DFT results

Crystal & Symmetry & Case & Method & Remark & Result & lab value \\
\hline
CaF2 & Fm-3m & started as Immm & r²SCAN & - & V/N 13.5 A^3/atom & volume 13.59 Å³/atom (diffraction) \\
Sr$_5$MgS$_6$ & C2/m, no. 12 & - & r²SCAN & without LO-TO splitting & highest-frequency Γ mode without LO–TO splitting 266 cm^-1 & - \\
RbAuS & Cmcm & - & r²SCAN & without LO-TO splitting & highest-frequency Γ mode without LO–TO splitting 327 cm^-1 & - \\
LaCuTe & P-6m2 & - & HSE06 & without LO-TO splitting & highest-frequency Γ mode without LO–TO splitting 197 cm^-1 & - \\
zinc aluminate spinel & Fd$\bar{3}$m, no. 227 & biaxial ε$_∥$ = -2%, (110) plane & r²SCAN & - & strain-induced change in total energy 10.23 meV/atom; direction-averaged in-plane stress σ$_{ip}$ (positive for tension) -8.821 GPa & - \\
VTa$_4$NbC$_6$ & P3m1, no. 156 & - & r²SCAN & - & V/N 10.8 A^3/atom & - \\
Zr$_3$Co & Cmcm, no. 63 & [010]–[001] shear strain: +0.75% & r2SCAN+SOC & - & calculated band gap 0.00 eV & - \\
SnGe$_4$Pb$_7$ & P3m1, no. 156 & - & HISS & - & calculated band gap 0.00 eV & - \\